1. SrHgIn2Ge (space group I4mm), -2.4% biaxial strain in the (110) plane: HSE06 DOS near EF (about ±0.2 eV) 0.224 states/eV per atom, E_strained − E_unstrained 5.794 meV atom⁻¹, mean in-plane stress σ∥ (positive = tensile) -1.495 GPa
2. CaZrB4 (space group P6/mmm): BEEF-vdW E_form -0.6 eV per atom
3. ZrNbC (space group P-62m): rev-vdW-DF2 (remark: doubtful: it includes the strain energy of another functional's geometry) E_form -0.1 eV per atom
4. Cs3KRb2Au3Cl3 (space group Cm): r2SCAN+D4 E_form -1.2 eV per atom
5. CuIn2PSe2 (space group I-4m2), under 2 GPa: SCAN+rVV10 volume per atom 24 Å^3/atom
6. ordered Al0.5Ga0.5P (space group Pmn21): GFN1-xTB (tight binding) ΔE_mix vs. P42/mnm AlP and P42/mnm GaP -41.92 meV atom⁻¹
7. ordered PbGeSe0.5S0.5Te (space group Pm): PET-MAD-S 1.6 (machine-learned potential) (remark: doubtful: the cells may differ in a second way, such as a distortion that only some of them made, so their differences needn't come from the stated change) volume per atom 29 Å^3/atom
8. YMn2Sn2 (space group I4/mmm): PBEsol+DMFT (remark: not the ground state) largest lasting magnetic moment of any d shell in the paramagnetic regime 3.558 μ_B, largest instantaneous d-shell magnetic moment 3.694 μ_B
9. Zr2InN (space group P63/mmc): PET-OMAD-S (machine-learned potential) volume per atom 17 Å^3/atom
10. Rb4IrO4 (space group C2/m): LDA (remark: doubtful: the gap is so narrow that the bands may be crossed or inverted) computed electronic band gap 0.1 eV
11. K5AuIBr3 (space group Cm): r²SCAN volume per atom 38 Å^3/atom
12. In2Ga2AlAs5 (space group Imm2): PET-OMAD-S+D3(BJ) (machine-learned potential) E_form -0.2 eV per atom
13. barium zinc oxide (BaZnO2) (space group Cmcm): M06-SX computed electronic band gap 4.1 eV
14. AsTeCl (space group C2/m): optB88-vdW volume per atom 28 Å^3/atom
15. ZrGaAl2 (space group I4/mmm), under 15 GPa: rVV10 (remark: without LO-TO splitting) highest phonon wavenumber at q = 0 (without LO–TO splitting) 351 1/cm
16. AuInSTe (space group Cc): r²SCAN computed electronic band gap 2.2 eV
17. K2GaCoO4 (space group Pm), at the lattice parameters of K2AuCoO4: PBEsol maximum zone-centre vibrational frequency of the computational cell 639.6 1/cm, max. atomic spin moment ms 1.564 μ_B
18. LaIrGa3 (space group Fmm2): LDA volume per atom 19 Å^3/atom
19. TiNb3C2N2 (space group P4/mmm): PBEsol E_form -1.0 eV per atom
20. K3Sc3Se2STe3 (space group Cm): optB88-vdW volume per atom 28 Å^3/atom
21. SrMgCd5 (space group I-4m2): PBEsol volume per atom 23 Å^3/atom
22. C2FNO (space group P-1): r2SCAN+D3(BJ) (remark: without LO-TO splitting) highest phonon wavenumber at q = 0 (without LO–TO splitting) 2318 1/cm
23. Si2CGe (space group P-4m2), at 5 GPa: GFN1-xTB (tight binding) volume per atom 16 Å^3/atom
24. MnMgC2O6 (space group R-3): LDA+U magnetic moment 0.5 μB per atom
25. CdIn2SnO6 (space group R3): PBEsol (remark: without LO-TO splitting) highest phonon wavenumber at q = 0 (without LO–TO splitting) 597 1/cm
26. Sn2TaNbO7 (space group Cm), +1% uniaxial strain along [001]: r²SCAN computed Eg^dir 2.151 eV
27. cubic perovskite cesium metatantalate: LDA volume per atom 13 Å^3/atom
28. wurtzite CdTe (space group P63mc), +4.5% shear strain between [11-20] and [1-100]: mBEEF computed Eg^dir 1.064 eV; vs observed: CdTe (P63mc): band gap 1.47 eV (film, UV-Vis absorption)
29. SrLa2S2H4 (space group I4/mmm): PBEsol+D3(BJ)+SOC computed electronic band gap 0.8 eV
30. PdNiCl6 (space group R-3): PBEsol (remark: not the ground state; without LO-TO splitting) highest phonon wavenumber at q = 0 (without LO–TO splitting) 315 1/cm
31. magnesium dioxide (MgO2) (space group Pa-3): r²SCAN minimum optical phonon frequency ω_min at the Γ point (imaginary modes negative) 227.3 1/cm
32. ZrMoTi2Si4 (space group Pm): PBEsol E_form -0.7 eV per atom